Compound  Symmetry  System  experiment  Theory  Remark  Result
tetragonal Pt2Au  I4/mmm  -  -  DFT-PBEsol  -  ρλ perpendicular to the c-axis 5.864 10⁻¹⁶ Ω m²; ρλ figure of merit for c-axis transport 7.065 10⁻¹⁶ Ω m²
Sn2P2Te5  P-3m1  -  -  sX-LDA  doubtful: the gap is so narrow that the bands may be crossed or inverted  theoretical smallest direct gap 0.139 eV
tetragonal KO  P42/mnm  -  -  DFT-PBEsol  -  optical transition energy (median) 8.965 eV
monoclinic Sr4TeSI2  P2/m  -  -  PET-OMat-S (machine-learned potential)  without LO-TO splitting  highest optical phonon frequency at Γ 207 cm-1
tetragonal AgAlCl4  I-4  -  -  rVV10  doubtful: it relaxed to a cell whose proportions differ from the given one's by over 8%  volume 26.9 Å³ per atom
orthorhombic Ti4NiPd  Cmmm  -  -  DFT-HSE06  -  volume 15.2 Å³ per atom
hexagonal V4MgC2Sb  P-6m2  -  -  DFT (LDA)  -  N(E) within ~0.2 eV of EF 0.781 states/eV per atom
tetragonal SrPt2ZnGa  I-4m2  -  -  DFT-r2SCAN  -  ρ(300 K) 14.7 uOhm cm
tetragonal NbPd2Al  P4/mmm  at p = 2 GPa  -  DFT-PBEsol  -  N(E) within ~0.2 eV of EF 0.587 states/eV per atom; mean carrier speed at the Fermi energy 4.747 10⁵ m/s
Mo6SiAs  Pm-3  -  -  HSEsol  -  theoretical energy band gap 0.00 eV
triclinic AuAsS2  P-1  -  -  DFT-PBEsol  -  volume 23.3 Å³ per atom
orthorhombic LaInO3  Pnma  -0.75% uniaxial strain along [100]  unstrained LaInO3 (Pnma): volume = 13.97 Å³/atom (295 K, diffraction)  r2SCAN0  -  volume 13.8 Å³ per atom